Computed values

| Crystal | Symmetry | Case | measured | Method | Remark | V/N [Å³ per atom] |
|---|---|---|---|---|---|---|
| YBS3 | C2/m, #12 | biaxial ε_∥ = +0.75%, (001) plane | - | HSE06 | - | 18 |
| CaVZnF6 | P312, #149 | biaxial ε_∥ = +2.4%, (0001) plane | - | CAM-B3LYP | - | 13 |
| cerium oxytelluride | P-3m1, #164 | - | Ce2O2Te (I4/mmm): volume = 21.38 Å³/atom (diffraction) | PBEsol | - | 20 |
| indium monophosphide | P42/mnm, #136 | - | InP (F-43m): volume = 25.03 Å³/atom (diffraction) | PBEsol | - | 27 |
| Ni4MnGe3 | Im-3m, #229 | - | - | mBEEF | not the ground state | 12 |
| CrMoNi8 | P4/m, #83 | - | - | HSE06 | - | 11 |
| Sr4Sb2O | I4mm | - | - | TM | doubtful | 30 |
| ordered Mg0.8Zn0.2S0.4Se0.6 | Imm2, #44 | biaxial ε_∥ = -1.5%, (001) plane | - | r2SCAN+D4 | - | 24 |
| V4C3 | Cmmm, #65 | - | - | PET-MAD-S 1.6 (machine-learned potential) | - | 10 |
| MnNi3Ga2 | P-3m1, #164 | - | - | r²SCAN | - | 12 |
| Be2LiGaSe4 | I-42m, #121 | - | - | MACE-MPA-0+D3(BJ) (machine-learned potential) | - | 20 |
| Ca2ZnO3 | P-3m1, #164 | - | - | HSE06 | - | 12 |
| MgRh2Al | P4/mmm, #123 | - | - | BEEF-vdW | - | 14 |
| La2Ru4ZnSn3 | P-4m2 | - | - | PET-OMat-S (machine-learned potential) | - | 22 |
| HgBr2 | P3m1 | - | HgBr2 (Cmc21): volume = 32.73 Å³/atom (diffraction) | optB88-vdW | - | 30 |
| SbSeO | I4/mmm, #139 | - | - | MACE-MPA-0 (machine-learned potential) | - | 20 |
| CoCu8 | I4/mmm | - | - | PET-OMat-S (machine-learned potential) | - | 12 |
| HfV2Al2In2 | Imm2 | - | - | r²SCAN | - | 17 |
| RbLi2Sb | Amm2, #38 | - | - | CAM-B3LYP | - | 31 |
| NaBGeO4 | I-4, #82 | - | - | PBEsol | - | 11 |
| beta-niobium hemicarbide | - | - | - | HISS | - | 14 |
| W2RuN | P-6m2 | - | - | MS-PBEl | - | 12 |
| LiCuGa2Se4 | I-42m, #121 | - | - | r2SCAN+D3(BJ)-ATM | - | 22 |
| In3AlN3P | P3m1, #156 | - | - | PBEsol | - | 16 |
| ZnTlAlSeTe3 | P1 | - | - | vdW-DF2 | - | 35 |
| Ta2WRu | Fm-3m, #225 | - | - | SevenNet-l3i5 (machine-learned potential) | - | 17 |
| Zr4TiNb3Ge4 | I-42m, #121 | - | - | LDA | - | 18 |
| Mn2FeIn | F-43m, #216 | - | - | r²SCAN | not the ground state; doubtful | 16 |
| Hf2Ti3NbN6 | P-3m1, #164 | - | - | r²SCAN | - | 10 |
| BiAlO3 | Cm, #8 | - | - | r2SCANh+SOC | - | 12 |
| LaAlTe2 | Pm, #6 | - | - | LDA | - | 27 |
| MgPb3SnS5 | R3m, #160 | - | - | PBEsol | - | 24 |